First-principles data

ZrTaC2 (R-3m), (11-20)-oriented surface, 9.6 Å thick film by PBEsol → nearest-neighbor distance averaged over all atoms 2.169 Å, film thickness measured between the outermost atomic centers 7.949 Å, minimum distance between any two atoms 2.063 Å
inverse perovskite rubidium auride oxide by MACE-MPA-0 (machine-learned potential) → highest Γ-point phonon frequency of the simulation cell 149.3 cm^-1
PbNbO3 (Pm-3m) by MACE-MPA-0 (machine-learned potential) → isotropic aggregate V_P 5.357 km/s, transverse elastic wave velocity in the polycrystal 2.370 km/s, Debye temperature from elastic constants 330.9 K
ZrTi3Si4 (Pm) by PBEsol → lattice parameter a 5.055 Å, unit cell dimension b 3.660 Å, lattice constant c 6.595 Å, interaxial angle β in the conventional cell 90.66 °
φ-AgIn2 (I4/mcm), neutral silver vacancy (VAg), calculated in a cell of 24 atoms by PBE → average displacement of first-nearest-neighbor atoms away from the defect site -0.097 Å, largest displacement of a host atom 0.108 Å
α-rhodium sesquioxide, (0001)-oriented surface, 6.9 Å thick film by PBEsol → CBM depth below vacuum 4.61 eV
CrCoCu (Imm2), (110) surface, 10.1 Å film by PBE (remark: doubtful) → surface energy σ 2.39 J m-2
Bi7Si (Pm-3m) by RPBE → average DOS within approximately ±0.4 eV of the Fermi level 0.569 states/eV per atom
Ta2TiC3 (Immm), (001) surface, 14.1 Å film by PBE → E_vac − E_F 4.02 eV
GaInAsBi (P3m1), (11-20)-oriented surface, 4.3 Å thick film by LDA → valence band maximum below the vacuum level 5.13 eV
Janus SnSSe (P3m1), atomically thin sheet, 1 ML by PBE+D3 → computed lowest direct bandgap 1.372 eV
β-silicon nitride, neutral nitrogen vacancy (VN) (site 2 of 2), calculated in a cell of 28 atoms by mBJ (remark: doubtful) → total spin moment m_s of the cell 0.500 Bohr magnetons, maximum local spin moment 0.088 Bohr magnetons
CdZnSSe (P3m1), (11-20)-oriented surface, 8.0 Å thick film by LDA → computed band gap 2.01 eV [experiment: Cd0.5Zn0.5S0.5Se0.5 (wurtzite, P63mc): band gap 2.45 eV (film, 300 K, optical transmission)]
silicon, (001)-oriented surface, H-terminated 12.3 Å slab by HSE06 → valence band maximum below the vacuum level 5.41 eV
Sn3PtSe8 (P-3m1), neutral selenium vacancy (VSe) (site 3 of 4), 36-atom cell, μ_i = μ_i(pure element) by r2SCAN+rVV10 → defect formation energy 2.30 eV
anti-NiAs-type niobium mononitride, (10-10)-oriented surface, 5.1 Å thick film by r²SCAN → E_vac − E_F 3.64 eV [experiment: NbN (phase not stated): work function 3.92 eV]
TaMoN2 (P3), neutral Ta vacancy (6-fold site), 36-atom cell by PBEsol → average DOS within approximately ±0.4 eV of the Fermi level 0.364 states/eV per atom
ZrCrCN (P3m1), (11-20) surface, 4.5 Å film by PBEsol → nearest-neighbor distance averaged over all atoms 1.989 Å, film thickness measured between the outermost atomic centers 3.247 Å, minimum distance between any two atoms 1.905 Å
germanium carbide (P-6m2), atomically thin sheet, 3 monolayers by rev-vdW-DF2 → cleavage energy E_cl 0.36 J m-2
PdTeSe (C2/m), (010)-oriented surface, 7.9 Å thick film by PBE → E_vac − E_F 4.86 eV
ScAl2N3 (P3m1), neutral nitrogen vacancy (VN) (next to 1 Al and 3 Sc), calculated in a cell of 24 atoms by HSEsol → computed largest E_g near the Fermi energy 1.005 eV, computed energy gap between occupied and unoccupied states 0.563 eV, total spin moment m_s of the cell 0.997 Bohr magnetons, maximum local spin moment 0.139 Bohr magnetons
Sr2SnS4 (Ama2), neutral strontium vacancy (VSr) (7-fold site), calculated in a cell of 28 atoms by HSE03 → computed largest E_g near the Fermi energy 2.380 eV, computed energy gap between occupied and unoccupied states 2.380 eV
In4PAs3 (R3m), neutral As vacancy (site 3 of 3), 32-atom cell, from the pure elements by r²SCAN → defect formation energy 2.81 eV
L12 LuGa3, neutral gallium self-interstitial (Ga_i), 32-atom host supercell, Lu-rich regime by PBEsol+D3(BJ) (remark: doubtful: it includes the strain energy of another functional's geometry) → defect formation energy 1.47 eV